formula; space group; system; method; remark; result; expt.
HfW2NbSi4; Pm; -; MACE-MPA-0 (machine-learned potential); -; formation energy from the elements -0.31 eV per atom; -
AgInTe2; I-42d; +2.25% uniaxial strain along [110], other dimensions held; r2SCAN; -; "strain energy 3.349 meV per atom; applied uniaxial stress (σ > 0 for tension) 1.377 GPa"; -
Mn4GaAl; Cmmm; -; HSEsol; without LO-TO splitting; highest-frequency Γ mode without LO–TO splitting 396 cm⁻¹; -
Be2N3P; #36; at a pressure of 10 GPa; r2SCAN+D4; -; volume 7.4 Å³/atom; -
Mg2Nb2Ti intermetallic; #139; -; mBEEF; -; formation energy from the elements 0.14 eV per atom; -
hafnium ruthenium iridium silicide HfRuIrSi2; #119; -; MACE-MPA-0 (machine-learned potential); -; bulk modulus B0 231 GPa; -
CoNiHg2 intermetallic; #123; -; r2SCAN+rVV10; -; "near-Fermi-level density of states (DOS, window half-width ≈ 0.4 eV) 0.571 states/eV per atom; spin polarization P close to the Fermi level -18.50 %; maximum atom-resolved spin moment 1.923 μB"; -
Ga4BAs5; I-4m2; -; GFN1-xTB (tight binding); without LO-TO splitting; highest-frequency Γ mode without LO–TO splitting 512 cm⁻¹; -
Al2BrClS2; #8; ε_biax = +1.2% in the (010) plane; HISS; -; computed smallest valence-to-conduction band gap at the same k-point 5.033 eV; -
Pd2CuSn4 intermetallic; #166; ε_biax = +0.8% in the (10-10) plane; r2SCAN; -; "lattice constant a 4.281 Å; lattice constant c 27.43 Å; theoretical density 8.520 g/cm3; average distance from each atom to its closest neighbor 2.680 Å; smallest first-neighbour distance of copper 2.611 Å; largest Cu–ligand distance in the first coordination shell 2.783 Å"; -
10H-SiC; P3m1; +1% uniaxial strain along [0001]; GFN1-xTB (tight binding); -; volume 11.4 Å³/atom; unstrained SiC (P3m1): volume = 10.34 Å³/atom (diffraction)
copper cadmium iodide Cu2CdI4; #111; -; PET-OMat-S (machine-learned potential); without LO-TO splitting; highest-frequency Γ mode without LO–TO splitting 135 cm⁻¹; -
TaRuNiCu intermetallic; #47; ε_biax = -0.8% in the (001) plane; HSE06; without LO-TO splitting; highest-frequency Γ mode without LO–TO splitting 262 cm⁻¹; -
FeSi-type MnSi; -; -; MACE-MPA-0 (machine-learned potential); without LO-TO splitting; highest-frequency Γ mode without LO–TO splitting 400 cm⁻¹; highest zone-centre phonon = 452 cm⁻¹ (single crystal, 17 K, Raman scattering)
Ni8Sn; I4/mmm; +3% biaxial strain in the (001) plane, other dimensions held; HSE06; doubtful: it relaxed to a cell whose proportions differ from the given one's by over 8%; "near-Fermi-level density of states (DOS, window half-width ≈ 0.2 eV) 0.413 states/eV per atom; spin polarization P close to the Fermi level -42.66 %; maximum atom-resolved spin moment 0.830 μB; strain energy 23.43 meV per atom; mean biaxial stress (tension positive) 9.096 GPa"; -
Bi2O2Se; I4/mmm; +1.5% biaxial strain in the (110) plane; HSE06; -; computed band gap 1.09 eV; -
CN3Ta2W2; #25; -; MACE-MPA-0 (machine-learned potential); -; "modulus of rigidity (Hill average) 141.0 GPa; Hill-averaged Young's modulus 376.7 GPa; ν (Hill average) 0.336; polycrystalline longitudinal sound velocity 6.080 km/s; aggregate shear-wave velocity VS 3.022 km/s; θD from elastic constants 460.6 K"; -
platinum aluminum germanide PtAl6Ge2; #189; -; LDA; -; volume 16.3 Å³/atom; -
InGa3AsN3; Pm; -; HSE06; -; ΔE_mix vs. Pm InGa3As4 and Pm InGa3N4 179.5 meV per atom; -
RhZnCu4 intermetallic; #216; -; r2SCAN; -; "near-Fermi-level density of states (DOS, window half-width ≈ 0.2 eV) 0.443 states/eV per atom; intraband plasma frequency ωp (isotropic average) 5.083 eV; direction-averaged ρλ 10.47 10⁻¹⁶ Ω m²"; -
Zr3CoNi2Ga3; P-62m; -; PBEsol; -; volume 15.2 Å³/atom; -
half-Heusler HfPdSn; F-43m; at 1.5 GPa; PBEsol; -; volume 20.5 Å³/atom; HfPdSn (F-43m) at ambient pressure: volume = 20.83 Å³/atom (diffraction)
α-O3W; #129; ε_biax = -3.6% in the (100) plane; AM05; doubtful: the cell's symmetry or starting geometry may have kept it from a lower structure; volume 13.5 Å³/atom; unstrained O3W (P4/nmm): volume = 13.83 Å³/atom (diffraction)
barium palladium telluride BaPdTe; #216; -; RPA@r2SCAN; -; formation energy from the elements -1.16 eV per atom; -
ZrPtZn intermetallic; #189; -; PBEsol+SOC; -; near-Fermi-level density of states (DOS, window half-width ≈ 0.2 eV) 0.585 states/eV per atom; -
L10 PdPt; -; -; r2SCAN; -; electron-phonon resistivity at 300 K 9.6 μΩ cm; -
AsGa2In2P3; #160; at a pressure of 1 GPa; SOGGA; -; lowest optical phonon frequency at Γ (imaginary shown as negative) 36.93 cm⁻¹; -
tin magnesium sulfide Sn4MgS5; #166; -; r2SCAN; -; lowest optical phonon frequency at Γ (imaginary shown as negative) -26.70 cm⁻¹; -
iron hafnium silicide Fe4HfSi3; #123; ε_biax = -2% in the (001) plane; MS-PBEl; -; volume 11.1 Å³/atom; -
Al4As2NP; #82; -; PBEsol; doubtful; hole conductivity effective mass (directional harmonic mean) 1.018 m_0; -
titanium tantalum niobium nitride TiTaNb2N4; #99; -; PBEsol; -; "near-Fermi-level density of states (DOS, window half-width ≈ 0.2 eV) 0.430 states/eV per atom; modulus of rigidity (Hill average) 156.6 GPa; Hill-averaged Young's modulus 405.6 GPa; elastic tensor component C11 530.1 GPa; elastic tensor component C12 289.3 GPa; elastic tensor component C13 194.2 GPa"; -
CaAl2S4; R-3m; -; rVV10; -; CBM effective mass 0.26 m_0; -